Measurements on BaF2 (Fm-3m) find a highest zone-centre phonon of 240.9 cm⁻¹ (fluorite, single crystal, 300 K, Raman spectroscopy). When cubic BaF2 (input structure in space group C2/m) is calculated with r2SCAN (remark: without LO-TO splitting), the top zone-centre optical mode is 244 cm⁻¹. In the lab, BAs (cubic (zinc blende), F-43m) shows a band gap of 1.82 eV (single crystal, 300 K, UV-visible absorption). When w-BAs is calculated with HSE06, the computed electronic band gap is 1.81 eV. When GaAlTeS (P3m1) (biaxially strained by -2.4% in the (0001) plane) is calculated with r2SCAN+D3(BJ), the cell parameter a is 3.744 Å, the unit-cell parameter c is 8.281 Å, the ρ_calc is 4.236 g/cc, the average nearest-neighbor distance is 2.438 Å, the minimum first-shell distance around S is 2.355 Å and the longest S–X distance (X = first-shell neighbor) is 2.355 Å. We ran MACE-MPA-0 (machine-learned potential) on FeCoNi2 (P4/mmm) (biaxially strained by +1% in the (001) plane) and found that its strain energy per atom is 2.015 meV atom⁻¹ and its mean in-plane normal stress in the tension-positive convention is 2.794 GPa. We ran LDA on Cs4Na2PAs (P-6m2) and found that its formation energy per atom is -0.37 eV per atom. Experiment gives SnS2 (P-3m1) a highest zone-centre phonon of 339 cm⁻¹ (single crystal, room-temperature far-infrared reflectivity). We ran r2SCAN on SnS2 (Fd-3m) (remark: without LO-TO splitting) and found that its top zone-centre optical mode is 322 cm⁻¹. We ran MS0 on Ga2BP3 (Cmc21) (+1.5% [010] uniaxial strain) and found that its strain energy per atom is 2.610 meV atom⁻¹ and its stress along the uniaxial loading direction (positive for tension) is 3.024 GPa. We ran rev-vdW-DF2 on Y6C3SeS2 (C2/m) and found that its electronic density of states near the Fermi level (within about 0.4 eV) is 0.158 states/eV per atom. When Ba2ZnAu (P3m1) is calculated with PBEsol, the formation energy per atom is -0.28 eV per atom. When AgLi2LaP2 (P-3m1) (-3% [0001] uniaxial strain) is calculated with HSE06 (remark: doubtful: the k-points may have missed a band edge, or a crossing of bands), the computed electronic band gap is 0.84 eV. When Li2CuRh3S6 (R-3) is calculated with rMS-RPBEl, the CBM effective mass is 0.38 m_e. When ZrNb2C2 (Immm) is calculated with HISS+SOC, the computed electronic band gap is 0.00 eV. When TiSiO4 (I-4) (+1.5% biaxial strain in the (001) plane) is calculated with LDA, the strain energy per atom is 2.285 meV atom⁻¹ and the mean in-plane normal stress in the tension-positive convention is 1.276 GPa. When Ag2GaBS4 (I-4) is calculated with r2SCAN, the volume is 18.7 Å3/atom. When CsZnI3 (Cmc21) (at 6 GPa) is calculated with r2SCAN, the cell parameter a is 8.056 Å, the b-axis lattice constant is 13.04 Å, the unit-cell parameter c is 6.417 Å, the ρ_calc is 5.703 g/cc, the average nearest-neighbor distance is 2.768 Å and the minimum first-shell distance around Zn is 2.532 Å. We ran PBEsol on FeIn3 (P42/mnm) (remark: without LO-TO splitting) and found that its top zone-centre optical mode is 266 cm⁻¹. We ran TM on FeSi (P6/mmm) (on the lattice of FeGe) and found that its electronic density of states near the Fermi level (within about 0.2 eV) is 0.630 states/eV per atom, its degree of spin polarisation around EF is -45.67 % and its maximum spin magnetic moment on a single atom is 1.438 Bohr magnetons. We ran HSE06 on La2GaTe (Cmcm) and found that its volume is 31.3 Å3/atom. When BaSr2ZnSi2O8 (P-3m1) is calculated with r2SCAN, the lowest optical-branch frequency at the BZ center (negative for an imaginary mode) is 48.53 cm⁻¹. We ran optB88-vdW on PdAl2 (Fm-3m) (+2.4% biaxial strain in the (001) plane) and found that its volume is 18.4 Å3/atom. When Mg6AgGa2 (P-62m) is calculated with PET-OMat-S (machine-learned potential) (remark: without LO-TO splitting), the top zone-centre optical mode is 255 cm⁻¹. When RuAsSe (P21/c) is calculated with mBEEF, the computed Eg (direct) is 1.068 eV. We ran PBEsol0 on Al2BN2P (Imm2) and found that its computed Eg (direct) is 2.963 eV. We ran vdW-DF2 on Zn3CdO4 (Pmmm) and found that its volume is 11.9 Å3/atom.